First-principles data

chalcopyrite CuBSe₂, at 3 GPa by PET-OMAD-S (machine-learned potential) -> average volume per atom 16.1 Å^3/atom
niobium molybdenum chromium nitride NbMo₂CrN₂ [P4mm, no. 99], +2% (001) biaxial strain by DFT-PBEsol -> lattice strain Δd/d_0 of the (001) planes -1.217 %
intermetallic Mn₂Sn [P6̄2m, no. 189] by MACE-MPA-0 (machine-learned potential) -> average volume per atom 16.5 Å^3/atom [experiment: Mn2Sn (P63/mmc): volume 15.23 Å³/atom (diffraction)]
ordered Sn₀.₅Si₂.₅C [Pmm2, no. 25], sheared by +5.4% between the [010] and [100] axes by r2SCAN+rVV10 -> optical reflectance for 589 nm light 58.47 %, index of refraction at 589 nm 3.542, index of refraction at 193 nm 1.030, extinction coefficient κ (λ = 193 nm) 2.622
CoPtIr2Ge2Si6 [Pm], -3% biaxial strain in the (001) plane by r2SCAN+SOC -> average volume per atom 15.0 Å^3/atom
intermetallic CrMnCo₄Al₂ [P4/mmm, no. 123] by DFT-r2SCAN -> bulk modulus 204 GPa
TiNb9 [P4/mmm] by GFN1-xTB (tight binding) -> lowest q = 0 optical phonon frequency ν_opt (minus sign if imaginary) 47.06 cm-1
1T-HfS2 [P-3m1], -1% uniaxial strain along [0001] by HSE06+D3 -> average transverse strain 0.028 %